According to r²SCAN, Bi2In4S9 (P21/m) has an optical dielectric constant calculated with r2SCAN of 8.12. At the r²SCAN+rVV10 level, CuMg2InTe4 (I-4) shows a B0 of 44 GPa. At the r²SCAN level, CuV3N2 (P-6m2) shows a cell volume per atom of 10.3 Å³ per atom. According to r²SCAN, Li2ZnF4(001) (P4_122) (remark: may be polar) has a surface energy σ of 1.02 J/m². At the r²SCAN level, LiCuZn4Al2O8(100) (Pm) shows a surface energy σ of 1.04 J/m². At the r²SCAN level, Lu5CdSc5SiO18(1-10) (P1) shows a surface energy σ of 1.31 J/m². At the r²SCAN level, Mg3Sc2GeS4 (C2/m) shows a mass per unit volume of 3.23 g/cc, an energy above the lowest-energy combination of other phases of 76 meV per atom and a cohesive energy of 4.44 eV per atom. At the r²SCAN+rVV10 level, SrCa3Se4 (P-3m1) shows a ΔEf of -2.26 eV per atom. According to r²SCAN+rVV10, W18TcS35 (P3m1) has a mass per unit volume of 7.77 g/cc, an energy above the lowest-energy combination of other phases of 55 meV per atom and a cohesive energy of 5.75 eV per atom. Measurements on RbH (Fm-3m) find a band gap of 4.91 eV (powder, optical transmission). At the HSE06 level, RbH (rubidium hydride) (Pm-3m) shows a calculated Eg of 3.37 eV. According to HSE06, Be3GePN5 (P-4) has a calculated min. direct gap of 4.96 eV and a calculated band gap with SOC of 4.91 eV. According to HSEsol, BeIn15As15Se (R3m) has a mass per unit volume of 5.61 g/cc and an energy above the lowest-energy combination of other phases of 109 meV per atom. According to DD-r²SCANH with spin-orbit coupling, Y2O2(SO4) (yttrium oxysulfate) (C2/c) has an Eg^dir − Eg (DD-r2SCANH) of 0.06 eV. According to r²SCAN, ScCo3B2 (P6/mmm) has a total magnetic moment per atom of 0.00 μB per atom. At the r²SCAN level, Hf3AsN3 (R3m) shows a shear modulus of 75 GPa and a modulus of elasticity in tension of 198 GPa. At the r²SCAN level, Zr2Ni2Sn (P4/mbm) shows a B0 of 146 GPa.